Calculations on rhombohedral BiFeO3 (R3c) with PBEsol+U yield a maximum site-projected spin moment of 4.178 μB. In the lab, it shows an ordered moment of 3.7 μB (perovskite, for Fe, neutron diffraction). With WC, we obtain for cubic Gd1 Tl3(111) (Pm-3m) (5.5 Å thick) a maximum site-projected spin moment of 6.893 μB. Calculations on a neutral Br vacancy (VBr) in rhombohedral ordered KCl0.75Br0.25 (R-3m) (+1% biaxial strain in the (0001) plane (cubic {111}), 32-atom supercell) with r²SCAN yield a maximum site-projected spin moment of 0.015 μB. With rev-vdW-DF2, we obtain for a sheet of CdCoCl4 (C2/m) (1 layer) a maximum site-projected spin moment of 2.499 μB. With PBEsol, we obtain for substitutional F on the O site (FO) in monoclinic Ge1 N2 O1 Si1 (P2_1) (16.7% F-doped) (remark: doubtful) a maximum site-projected spin moment of 0.333 μB. With LDA, we obtain for a neutral As-on-Al antisite (AsAl) in rhombohedral Al1 As6 Ga5 (R3) (supercell size: 48 atoms) a maximum site-projected spin moment of 0.000 μB. Calculations on substitutional Pd on the Li site (PdLi) in cubic Ag3 I4 Li1 (P-43m) (1 out of 4) with PBE yield a maximum site-projected spin moment of 0.465 μB. Calculations on monoclinic Cr1 Cu1 O2 (C2/m) with r²SCAN yield a maximum site-projected spin moment of 2.808 μB. As measured, Cr1 Cu1 O2 (R-3m) has an ordered moment of 2.8 μB (single crystal, for Cr, 5 K, neutron diffraction).